Tl3CeF6 (Fm-3m, no. 225), at 2 GPa | WC | magnetic moment per atom: 0.07 μB/atom
CoPt2RuSi4 (Pm), at 6 GPa | DFT-PBEsol | magnetic moment per atom: 0.00 μB/atom
VMoCl4 (P2/m) | DFT (LDA) (remark: doubtful) | magnetic moment per atom: 0.22 μB/atom
VFe$_2$ (P-3m1) | RPBE | magnetic moment per atom: 0.71 μB/atom
Ca$_2$ScMnBi$_4$ (P-4m2) | DFT-PBEsol | magnetic moment per atom: 0.48 μB/atom
ThFe$_2$ (Fd-3m), spins ferromagnetic | DFT-PBEsol | magnetic moment per atom: 0.96 μB/atom
bcc iron, +3% biaxial strain in the (001) plane, other dimensions held | DFT-PBE (remark: doubtful) | magnetic moment per atom: 2.40 μB/atom [experiment: unstrained Fe (Im-3m): saturation moment per atom = 2.216 μB (near 0 K)]
Nb$_4$CrN$_5$ (C2/m) | DFT-PBE | magnetic moment per atom: 0.23 μB/atom
cubic perovskite ETO | WC | magnetic moment per atom: 1.39 μB/atom [experiment: EuTiO3 (perovskite, slightly tetragonal at low temperature, I4/mcm): saturation moment per atom = 1.346 μB (powder, SQUID magnetometry)]
CrVO$_2$S$_2$ (Cmmm) | DFT (LDA) | magnetic moment per atom: 0.49 μB/atom
vanadium monoselenide (Fm-3m) | DFT (LDA) (remark: not the ground state) | magnetic moment per atom: 1.29 μB/atom
dicobalt germanide (Pnma) | DFT-PBEsol | magnetic moment per atom: 0.24 μB/atom
BaCoSO (Cmcm), +2.25% uniaxial strain along [010], other dimensions held | DFT-PBEsol | magnetic moment per atom: 0.72 μB/atom
MnCr2O4 (F-43m), -1% biaxial strain in the (001) plane | DFT-r2SCAN | magnetic moment per atom: 0.86 μB/atom [experiment: unstrained MnCr2O4 (spinel, Fd-3m): saturation moment per atom = 0.171 μB (net moment below Curie temperature, conical spiral structure)]
antiperovskite Co$_3$SnC, spins ferromagnetic | DFT (LDA) | magnetic moment per atom: 0.14 μB/atom
TiVO$_4$ (I-4m2), +1.2% biaxial strain in the (110) plane | DFT-PBEsol | magnetic moment per atom: 0.16 μB/atom